As measured, BiTaO4 (P-1) has a band gap of 3.06 eV (powder, UV-vis diffuse reflectance). DFT-HSE06 predicts that BiTaO4 (Cmmm) has a computed smallest direct gap of 2.972 eV. DFT-PBE predicts that CuAu-ordered InGaP2 (P-4m2) has a directionally averaged hole effective mass (harmonic mean) of 0.141 mₑ. DFT-PBEsol gives Co$_{4}$HfZrSi$_{4}$ (Cmmm) (+4.5% shear strain between [001] and [100]) a ⟨d$_{NN}$⟩ of 2.333 Å, a shortest bond length from Hf to its first coordination sphere of 2.861 Å and a first-shell Hf bond distance (max.) of 3.071 Å. PBE+D3(BJ) predicts that PtS$_{2}$ (P-3m1) has an elastic stiffness constant C$_{44}$ of 49.10 GPa and a ν (Hill average) of 0.183. DFT-PBE gives antiperovskite La$_{3}$InC an electronic DOS in a window of about ±0.2 eV centered on the Fermi energy of 0.733 states/eV per atom. Experiment gives Mg0.25Zn0.75O (alloy, wurtzite, P63mc) a band gap of 3.8 eV (film, 300 K, optical absorption). HSE06@PBE predicts that MgZn$_{3}$O$_{4}$ (Cm) (+1.8% shear strain between [010] and [100]) has a computed smallest direct gap of 3.107 eV. WC predicts that cubic CaTiO$_{3}$ (Pm-3m) (remark: doubtful: it includes the strain energy of another functional's geometry) has a relative total energy (P4mm phase taken as zero) of 14.02 meV/atom. In the lab, CaSe (Fm-3m) shows a smallest direct gap of 4.9 eV (at an unstated temperature). GW (G₀W₀@PBE) predicts that rock-salt CaSe (Fm-3m) has a computed smallest direct gap of 4.519 eV. PET-OMat-S (machine-learned potential) gives CaHgGeSe$_{3}$ (P-6) (remark: without LO-TO splitting) a highest Γ-point phonon frequency of 299 cm^-1. DFT-r2SCAN predicts that PbSiGe$_{2}$ (P-4m2) (remark: doubtful) has an electronic DOS in a window of about ±0.2 eV centered on the Fermi energy of 0.055 states/eV per atom. PET-OMat-S (machine-learned potential) gives Rh$_{3}$Cu$_{4}$Al$_{5}$ (Cmm2) (remark: without LO-TO splitting) a highest Γ-point phonon frequency of 378 cm^-1. DFT-PBE predicts that GaH$_{2}$F (P4/mmm) has an electronic DOS in a window of about ±0.2 eV centered on the Fermi energy of 0.062 states/eV per atom. DFT-r2SCAN gives Mo$_{3}$IrO$_{8}$ (R-3) (-2.4% biaxial strain in the (0001) plane, other dimensions held) a net spin moment of 0.41 μB per atom. CHGNet 0.3.0 (machine-learned potential) gives Ti$_{3}$CrCN$_{3}$ (Cm) (-1% uniaxial strain along [001]) a volume of 9.4 A^3/atom. MACE-MPA-0 (machine-learned potential) gives Ni$_{2}$Co$_{21}$B$_{6}$ (Fm-3m) a bulk modulus K of 228 GPa. Experimentally, NaBr (Fm-3m) has a volume of 26.64 Å³/atom (diffraction). MACE-MPA-0 (machine-learned potential) predicts that CsCl-type NaBr (Pm-3m) has a volume of 25.8 A^3/atom. DFT-PBE gives Ag$_{10}$Cu$_{2}$Sn$_{3}$Sb (Pm) (+1.6% uniaxial strain along [010]) an electronic DOS in a window of about ±0.4 eV centered on the Fermi energy of 0.268 states/eV per atom. DFT-PBEsol gives Sn2ZrSiGe4 (Cm) (Cm order with 0% unlike pairs) an E$_{f}$ of 0.06 eV per atom. DFT-PBE gives Mo$_{4}$HgPb (C2/m) (at 6 GPa) a density of states at the Fermi energy of 0.669 states/eV per atom. When SnCl2 (Pnma) is measured, a = 7.793, b = 4.43, c = 9.207 Å (diffraction, on the paper's own axes). When unstrained SnCl2 (orthorhombic, Pnma) is measured, the density is 3.95 g/cm³ (298 K). rev-vdW-DF2 predicts that PbCl2-type SnCl$_{2}$ (+1.5% biaxial strain in the (100) plane) has a length of lattice vector a of 7.614 Å, a cell parameter along the b axis of 4.449 Å, a c lattice constant of 9.325 Å, a volumetric mass density of 3.987 g/cm3, a ⟨d$_{NN}$⟩ of 2.734 Å and a shortest bond length from Sn to its first coordination sphere of 2.696 Å. DFT-HSE06 gives Tl$_{2}$ClI (Amm2) (-4.5% uniaxial strain along [100]) a computed smallest direct gap of 2.432 eV. PBE+D2 gives Nb$_{2}$O$_{3}$Se (P3m1) (+3% biaxial strain in the (0001) plane) an electronic DOS in a window of about ±0.2 eV centered on the Fermi energy of 0.994 states/eV per atom. DFT-PBEsol predicts that Co$_{3}$Pd$_{2}$Ge$_{2}$Si$_{3}$ (Cmmm) (at 2 GPa) has an electronic DOS in a window of about ±0.2 eV centered on the Fermi energy of 0.512 states/eV per atom. Measurements on AuZn (Pm-3m) find a melting point of 760 °C, or 1033 K. DFT-PBEsol gives CsCl-type AuZn an electronic DOS in a window of about ±0.2 eV centered on the Fermi energy of 0.221 states/eV per atom and a melting temperature of 837.5 K. DFT-PBE predicts that AgCl (F-43m) (+2% uniaxial strain along [110]) has an energy difference ΔE with respect to the unstrained lattice of 0.359 meV/atom and a uniaxial stress σ (positive in tension) of 0.226 GPa. DFT-PBEsol predicts that B$_{3}$PAsSb (P3m1) has a length of lattice vector a of 3.430 Å, a c lattice constant of 8.437 Å, a volumetric mass density of 5.023 g/cm3 and a ⟨d$_{NN}$⟩ of 2.043 Å. DFT-PBE predicts that Ag$_{11}$CuSn$_{4}$ (Amm2) (+1.6% biaxial strain in the (001) plane) has a length of lattice vector a of 4.876 Å, a cell parameter along the b axis of 12.23 Å, a c lattice constant of 10.33 Å, a volumetric mass density of 9.305 g/cm3, a ⟨d$_{NN}$⟩ of 2.941 Å and a shortest bond length from Sn to its first coordination sphere of 2.936 Å. In the lab, unstrained BaTiO3 (tetragonal perovskite) shows a band gap of 3.2 eV (approximate value). PW91 gives rhombohedral BaTiO$_{3}$ (-1.5% uniaxial strain along [0001]) a computed E$_{gap}$ of 2.11 eV. SCAN predicts that Te$_{2}$SeO$_{9}$ (P-3m1) (remark: doubtful) has an electronic DOS in a window of about ±0.4 eV centered on the Fermi energy of 0.337 states/eV per atom. CHGNet 0.3.0 (machine-learned potential) predicts that LiMg$_{6}$GaO$_{8}$ (P4/mmm) (-2% uniaxial strain along [110]) has an energy difference ΔE with respect to the unstrained lattice of 2.601 meV/atom and a uniaxial stress σ (positive in tension) of -4.478 GPa. In the lab, BN (hexagonal (h-BN), P63/mmc) shows a smallest direct gap of 6.45 eV (film, doped, 300 K, photocurrent excitation spectroscopy). B3LYP predicts that r-BN has a computed smallest direct gap of 6.436 eV. HSEsol predicts that Ge2S3Se (P3m1) (on the lattice of Sn2S3Se) (remark: doubtful: the step to a band edge, which was taken from another method's bands, may not hold here) has a computed E$_{gap}$ of 0.77 eV.